{"compound": "SnHgSTe", "space_group": "Pmm2", "method": "PET-OMAD-S (machine-learned potential)", "atomic volume [Å³ per atom]": 27.1}
{"compound": "BAs", "space_group": "P6₃/mmc", "method": "GGA-PBEsol", "density ρ [g/cm³]": 5.846, "average nearest-neighbor distance [Å]": 2.302, "length of lattice vector a [Å]": 3.206, "unit-cell parameter c [Å]": 5.472, "minimum B–neighbor distance d_min [Å]": 2.302, "experiment": "BAs (F-43m): density 5.22 g/cm³"}
{"compound": "CsCd₄As₃", "space_group": "P4/mmm", "method": "GGA-PBE", "lowest optical phonon frequency at Γ (imaginary shown as negative) [cm^-1]": 35.14}
{"compound": "InAlN2", "space_group": "R3m", "method": "MS2", "atomic volume [Å³ per atom]": 12.9}
{"compound": "ScAlN2", "space_group": "P3m1", "method": "HSE03", "calculated smallest valence-to-conduction band gap at the same k-point [eV]": 4.237}
{"compound": "rutile (TiO₂)", "system": "under biaxial strain of -1% in the (001) plane", "method": "revPBE", "elastic strain energy [meV per atom]": 2.157, "⟨σ∥⟩ (tension positive) [GPa]": -3.238}
{"compound": "ZrSe₂", "system": "ultrathin sheet", "method": "WC", "ionisation energy [eV]": 5.71}
{"compound": "TaS₂", "system": "ultrathin sheet", "method": "GGA-PBE", "lowest optical phonon frequency at Γ (imaginary shown as negative) [cm^-1]": 215.2}
{"compound": "Ba₂SrTi₃O₉", "space_group": "Pm", "method": "B3LYP", "calculated E_gap [eV]": 3.86}
{"compound": "anti-Ruddlesden-Popper Sr₄P₂O", "space_group": "I4/mmm", "method": "GGA-PBE", "length of lattice vector a [Å]": 4.834, "unit-cell parameter c [Å]": 16.06, "density ρ [g/cm³]": 3.792, "average nearest-neighbor distance [Å]": 2.709, "experiment": "a = 4.794 Å"}
{"compound": "Na₃H₆TaO₇", "space_group": "R3", "system": "under biaxial strain of +2.4% in the (0001) plane", "method": "GGA-PBE", "conduction-band effective mass [m_e]": 0.55}
{"compound": "BaPbZr₂O₆", "space_group": "P4/mmm", "system": "-4.5% strain along [110], no Poisson relaxation", "method": "LDA", "conduction-band effective mass [m_e]": 0.45}
{"compound": "CoNi₂B₃", "space_group": "Amm2", "method": "GGA-PBEsol", "density of electronic states g(E) within roughly 0.4 eV on either side of the Fermi level [states/eV per atom]": 0.398}
{"compound": "Fe₂Mn", "space_group": "I4/mmm", "method": "LAK", "remark": "doubtful: it relaxed to a cell whose proportions differ from the given one's by over 8%", "magnetization M [μB/atom]": 3.15}
{"compound": "Ge₂Si", "space_group": "P3m1", "system": "under biaxial strain of +1.5% in the (0001) plane", "method": "GW (G0W0@PBE)", "calculated E_gap [eV]": 0.58}
{"compound": "B₂AlP₂As", "space_group": "P3m1", "system": "+2.4% strain along [0001], no Poisson relaxation", "method": "PBE0", "calculated smallest valence-to-conduction band gap at the same k-point [eV]": 3.100}
{"compound": "Ge₂SbGaTe₅", "space_group": "P3m1", "method": "LDA+SOC", "density of electronic states g(E) within roughly 0.2 eV on either side of the Fermi level [states/eV per atom]": 0.324}
{"compound": "WMo", "space_group": "Cmmm", "system": "-4.5% (001) biaxial strain, out-of-plane dimension fixed", "method": "EAM (force field)", "lowest optical phonon frequency at Γ (imaginary shown as negative) [cm^-1]": 153.0}
{"compound": "HfO₂", "space_group": "Pca2₁", "method": "SCAN", "ΔE vs. fluorite phase [meV per atom]": -69.19}
{"compound": "Ga₂PAs", "space_group": "Pmn2₁", "system": "under biaxial strain of +2% in the (001) plane", "method": "GGA-PBEsol", "remark": "doubtful", "average ε∞": 12.49, "isotropically averaged refractive index n(λ → ∞)": 3.535}
{"compound": "half-Heusler MnNiSb", "method": "GGA-PBE", "density of electronic states g(E) within roughly 0.2 eV on either side of the Fermi level [states/eV per atom]": 0.248, "average band velocity magnitude at EF [10⁵ m/s]": 8.032, "spin polarization near EF [%]": 96.44, "maximum local spin moment [Bohr magnetons]": 3.592, "experiment": "ordered moment 3.85 μB (half-Heusler, for Mn, spin moment only, XMCD sum rules)"}
{"compound": "Mg₆As₂BiSb", "space_group": "C2", "method": "SevenNet-l3i5 (machine-learned potential)", "atomic volume [Å³ per atom]": 27.4}
{"compound": "La4LuSc3O12", "space_group": "P-1", "system": "+1% uniaxial strain along [001]", "method": "GGA-PBEsol", "atomic volume [Å³ per atom]": 13.5}
{"compound": "AgZn2InSe4", "space_group": "Pm", "system": "-2.4% biaxial strain in the (001) plane", "method": "LDA", "atomic volume [Å³ per atom]": 23.5}
{"compound": "Pt₄AlTlP₃I₃", "space_group": "P3m1", "method": "GGA-PBE", "density of electronic states g(E) within roughly 0.4 eV on either side of the Fermi level [states/eV per atom]": 0.426}
{"compound": "HfZrO4", "space_group": "P-4m2", "system": "+1% uniaxial strain along [110]", "method": "GGA-PBE", "mean strain normal to the load axis [%]": -0.193}
{"compound": "ClF3", "space_group": "Cmc21", "method": "r²SCAN+rVV10", "remark": "doubtful: it relaxed to a cell whose proportions differ from the given one's by over 8%", "conduction-band effective mass [m_e]": 6.15}
{"compound": "MgMnTe₂", "space_group": "R3m", "method": "PET-OMat-S (machine-learned potential)", "remark": "not the ground state", "formation energy from the elements [eV/atom]": -0.49}
{"compound": "HfVS₄", "space_group": "P3̄m1", "system": "under biaxial strain of -3.6% in the (0001) plane", "method": "rev-vdW-DF2", "spin polarization near EF [%]": 15.75, "⟨σ∥⟩ (tension positive) [GPa]": -6.071}
{"compound": "InGaSeTe", "space_group": "P3m1", "method": "rev-vdW-DF2", "remark": "doubtful: the gap is so narrow that the bands may be crossed or inverted", "calculated E_gap [eV]": 0.09}
{"compound": "TiSi", "space_group": "Cmmm", "method": "r²SCAN", "density of electronic states g(E) within roughly 0.2 eV on either side of the Fermi level [states/eV per atom]": 0.523}
{"compound": "CaF₂", "space_group": "Pmc2₁", "system": "under +2.25% shear between [100] and [010]", "method": "GGA-PBE", "average nearest-neighbor distance [Å]": 2.284, "shortest Ca–neighbor distance in the first coordination shell [Å]": 2.220, "largest Ca–ligand distance in the first coordination shell [Å]": 2.448}